Computed values

monoclinic hafnium oxide, F_{O} defect, in its lowest form at each charge by DD-r2SCAN (remark: the supercell may bias an open shell's anisotropy; not checked against measurements) -> lowest principal value of the elastic dipole (positive if it expands the crystal) (charge 0) 0.1 eV, middle principal value of the elastic dipole (positive if it expands the crystal) (charge 0) 1.1 eV, highest principal value of the elastic dipole (positive if it expands the crystal) (charge 0) 5.9 eV
H2O on Mo(110) with 10.7 preadsorbed O atoms per nm², 1.12 nm² cell by rev-vdW-DF2 (remark: the layer rearranges into a lower form than its reference) -> shortest bond from adsorbate O to surface Mo 2.39 Å, longest O-H bond length within the adsorbate 0.99 Å
a free-standing (01-12) film of 8 cation layers cut from α (corundum, R-3c) Al2O3, indexed on a 4.8 × 4.8 × 13.0 Å cell, with 1 NH3 taken up on each face per 24 Å² cell by one-shot HSE06 on r2SCAN+rVV10 orbitals and geometries (remark: not checked against measurements; sensitive to the arrangement of H; the k-mesh can miss a band edge) -> electron affinity (from the bulk band edge, mean of both faces) -2.58 eV
MoN (molybdenum mononitride) (Pnma), silver diffusion via vacancies, on Mo's site, paired with a vacancy of Mo, axes b < c < a, rich limits set by the pure elements or spontaneous vacancies, ignoring other compounds by PBEsol on r2SCAN geometries (remark: the same calculation in r2SCAN missed its lab check; the perfect host can distort, which makes this less sure; a structure wasn't relaxed in its final electronic state; diffusion in real samples may be far faster) -> activation energy of diffusion with equilibrium vacancies (Mo-rich) 3.82 eV, activation energy of diffusion with equilibrium vacancies (N-rich) 2.75 eV
otherwise clean silicon (001)-2×1 surface with one phosphorus atom just beneath the site, reaction SiH2Cl* → SiH2* + Cl* (decomposition of an adsorbed fragment; the group's Cl moves to a surface Si atom that is three or more bonds from its site, and its Si atom bonds to a surface Si atom that is two bonds from its site) at the two atoms of one dimer (Si-SiH2Cl and Si-Cl), 2.36 nm² cell by RPBE//r2SCAN+rVV10 (remark: not checked against measurements; its electronic state is in doubt) -> reaction energy (to the product, at the best site found) -0.91 eV
OSG network (SiCOH) of composition Si30C10O55H30 with a third as many CH3 groups as silicon atoms, one H2 molecule, at one cell's lowest site, centred 3.01 Å from the nearest atom of the undisturbed glass, closest contact H to O 2.67 Å by rev-vdW-DF2 on r2SCAN+rVV10 geometries (remark: not checked against measurements; the glass is a bond-switching model) -> solution energy (from the free gas, negative if bound) -0.12 eV
gas-phase reaction YCp3 + HF → YCp2F + CpH by transition-state theory on ωB97M-V//PBE0-D3(BJ) (remark: not checked against measurements; the reactants first form a complex; the barrier from the reactants' complex may be much higher) -> log10 of the rate per molecule in s⁻¹ under 100 Pa of the co-reactant (200 °C) 6.2, log10 of the rate per molecule in s⁻¹ under 100 Pa of the co-reactant (300 °C) 5.7, log10 of the rate per molecule in s⁻¹ under 100 Pa of the co-reactant (400 °C) 5.3
hydrogen-terminated germanium (100)-(2×1) with one hydrogen atom at each end of every dimer, band of the antisymmetric N-C stretch of CH3 bonded to N (mixed with the skeletal bend at Ge bonded to three Ge and N; rock of CH3 bonded to N; one mode per cell) at the reacting site after the step Ge-H* + SiMe3(NMe2) → Ge-NMe2* + SiHMe3, 1.3 nm² cell by GGA-PBEsol (remark: the product may have lower forms) -> mean length of the stretching bonds 1.447 Å
AlB2-type magnesium diboride by RPBE -> lattice constant a 3.095 Å, lattice constant c 3.560 Å [observed: a = 3.086, c = 3.521 Å (hexagonal, P6/mmm, powder, 300 K, diffraction)]
gaseous HfF4(SMe2) by PBE0-D3(BJ) -> dipole moment 5.15 D, HOMO energy -8.01 eV, calculated HOMO-LUMO gap 7.49 eV, zero-point energy 224.6 kJ/mol, standard entropy at 298 K 468 J/(mol K), harmonic wavenumber of the strongest infrared band 624 cm-1
the gas-phase dissociative ionization e⁻ + SbH2(OEt) → SbH(OEt)⁺ + H + 2 e⁻ by PBE0-D3(BJ)//ωB97X-D3(BJ) (remark: not checked against measurements) -> thermochemical threshold energy at 0 K 10.29 eV
anatase-phase TiO2 with 2 Sr substituted for Ti and 2 O atoms removed in a cell of 8 formula units, lowest arrangement found, stress-free, space group P-1 by r2SCAN+rVV10 (remark: not checked against measurements; the anatase cell is probably only metastable; the anatase cell is partly reconstructed) -> share of O in the valence band edge 0.90, share of Ti in the valence band edge 0.06, share of Ti in the conduction band edge 0.97
the third intermediate in the aqueous cleavage of the Si-O bond of Si(OSiH3)2(OH)-OSiH3 (a cluster model of SiO2) by water (helped by H2PO4⁻), 3 further explicit waters, etchant at 1 mol/L, associative path; at this point: adduct by B3LYP-D4/C-PCM -> Si-O distance (bond to the leaving group) 2.004 Å
reaction Co(CO)4* → Co(CO)3* + CO* on Si-terminated CoSi2(111) precovered with 3.6 CO per nm², 1.12 nm² cell by harmonic transition-state theory on rev-vdW-DF2 (remark: this method missed its lab check on clean surfaces' barriers; the barrier may be far too high, as the top wasn't joined to the reactant; no saddle, as the path falls straight to the products; may be too fast, as any rise to the separated fragments isn't counted) -> log10 of the forward rate constant in s⁻¹ (200 °C) 10.0, log10 of the forward rate constant in s⁻¹ (300 °C) 10.5, log10 of the forward rate constant in s⁻¹ (400 °C) 10.9, log10 of the reaction probability per collision from the gas (300 °C, if the layer doesn't block it) 0.0
reaction Ti(CH3CH(CH2)CH3)I3* + H* → TiI3* + CH3CH(CH3)CH3* on Al-terminated γ-TiAl(110) by harmonic transition-state theory on r2SCAN+rVV10//rev-vdW-DF2 (remark: the same calculation in rev-vdW-DF2 missed its lab check on barriers; the energy of spin polarization is rev-vdW-DF2's; a lower path, on which other bonds change too, may exist; the slab's lower magnetic state isn't used) -> log10 of the forward rate constant in s⁻¹ (200 °C, per site at unit coverages) -2.9, log10 of the forward rate constant in s⁻¹ (300 °C, per site at unit coverages) 0.1, log10 of the forward rate constant in s⁻¹ (400 °C, per site at unit coverages) 2.3, log10 of the backward rate constant in s⁻¹ (300 °C, per site at unit coverages) -2.5
4H-silicon carbide (P63mc), H_{i}–Mg_{Si} complex, 4H polytype, charge 0, spin 1/2, on the quasi-cubic site of Si, about C1 symmetry, nucleus: Si with 4 C at 1.85 to 1.89 Å, 1.85 Å from the atom with the most spin, the higher in isotropic coupling's size of 2 such by DD-PBE0 on HSE06 geometries (remark: the isotropic part lacks core polarization) -> isotropic ²⁹Si hyperfine coupling a 26.2 MHz, axial ²⁹Si hyperfine coupling b (A∥ = a + 2b) -1.46 MHz
a Si dangling bond (backed by three C) near the interface of SiO2 on the polar faces of 4H-SiC, 0.8 Å into the 4H-SiC from interface 1, the Si face, (0001), of 4H-SiC against SiO2, total charge 0, reaction: Si-H + NH3 → Si-NH2 + H2 by r2SCAN + transition-state theory with a kT/h prefactor (remark: one path at one site in one model; the bonds that change differ from those named; a higher saddle may be missing; not checked against measurements) -> log10 of the zero-point-corrected forward rate per second (at 125 °C) -10.8, log10 of the zero-point-corrected forward rate per second (at 400 °C) -0.9, log10 of the zero-point-corrected reverse rate per second (at 125 °C) -11.7, log10 of the zero-point-corrected reverse rate per second (at 400 °C) -1.4
charge-compensated Al-doped HfO2, space group Pbcn (No. 60), 6.25% cation-site doping, 1.56% of O sites vacant, clamped to the polar phase's (001) plane at -2% biaxial strain, in its own lowest orientation, one quasi-random Hf30Al2O63 cell by r2SCAN+rVV10 (remark: not checked against measurements) -> energy relative to the polar Pca21 film 18.9 meV per formula unit
gas-phase silyl group transfer between SiH3I and SiH4 producing Si2H6 and HI by r2SCAN-D4//ωB97X-D3(BJ) (remark: not checked against measurements) -> activation enthalpy at 298 K (from separated reactants, singlet path) 190.3 kJ/mol
Al3V (I4/mmm), V vacancy, D022 structure by r2SCAN + dilute-defect thermodynamics (remark: this method missed its lab check on diffusion in compounds; uses lower magnetic states in which it wasn't relaxed) -> effective (Arrhenius) formation energy at 300 °C (stoichiometric crystal) 1.36 eV, effective (Arrhenius) formation energy at 300 °C (0.2 at.% excess Al) 0.00 eV, effective (Arrhenius) formation energy at 300 °C (0.2 at.% excess V) 2.39 eV
an isolated pair of neutral K and Sr atoms, lowest electronic state found, spin-unrestricted by scalar-relativistic LDA (remark: unlike r2SCAN's) -> net number of unpaired spins (1 Å apart) 1
bare TiN(100) + 1.4 O/nm², recoil ejection of O from the surface, kick along the outward normal to the O atom, which has 1 O-Ti bond to the surface and is outermost, 0.71 nm² cell at 0 K by PBEsol on r2SCAN geometries (remark: not checked against measurements; may be of another electronic state than r2SCAN's) -> frozen-atom removal energy (to take neutral O far away with every atom frozen) 8.01 eV
cuprostibite (dicopper antimonide), (111) top surface, current in that plane and perpendicular to [1-10], single crystal with fully diffuse surfaces by r2SCAN + a Boltzmann size-effect model (remark: not checked against measurements; its bulk resistivity comes from a calculation that missed its lab check) -> thin-film resistivity at 295 K (5 nm thick) 22.5 μΩ cm, thin-film resistivity at 295 K (10 nm thick) 17.1 μΩ cm, thin-film resistivity at 295 K (20 nm thick) 14.0 μΩ cm
the reaction BH* → B* + H* on W(110) by rev-vdW-DF2 (remark: this method missed its lab check) -> activation barrier from the adsorbed reactant 0.53 eV